{"compound": "Cd7CoCr22S40", "space_group": "Cm", "method": "HSE06", "calculated bandgap energy [eV]": 1.0}
{"compound": "Ag2Zn2SiO5", "space_group": "P-1", "method": "r2SCAN", "net magnetic moment μ [μ_B/atom]": 0.0}
{"compound": "rutile NbO2", "method": "r2SCAN", "ρ_calc [g/cc]": 5.87, "energy above the convex hull of competing phases [meV per atom]": 51, "cohesive energy [eV/atom]": 6.78, "N(EF) [per eV per atom]": 0.48, "experimental value": "density = 5.9 g/cm³ (rutile type); NbO2 (tetragonal, I41/a): cohesive energy = 6.9272 eV per atom (0 K)"}
{"compound": "GeW2O7", "space_group": "P-1", "method": "r2SCAN+U+rVV10", "calculated bandgap energy [eV]": 1.0}
{"compound": "Mg2SnMoSe6", "space_group": "P-1", "method": "r2SCAN+rVV10", "ΔEf [eV/atom]": -0.9}
{"compound": "Lu2O3", "space_group": "C2/m", "method": "r2SCAN", "average volume per atom [Å3/atom]": 15, "experimental value": "Lu2O3 (I213): volume = 14.02 Å³/atom (diffraction)"}
{"compound": "SrIr5Ge3", "space_group": "P2_1/m", "method": "r2SCAN", "average volume per atom [Å3/atom]": 16}
{"compound": "Nb6Mn6BeGeSi2As2", "space_group": "P3", "method": "r2SCAN", "shear modulus of elasticity [GPa]": 98, "elastic modulus [GPa]": 244}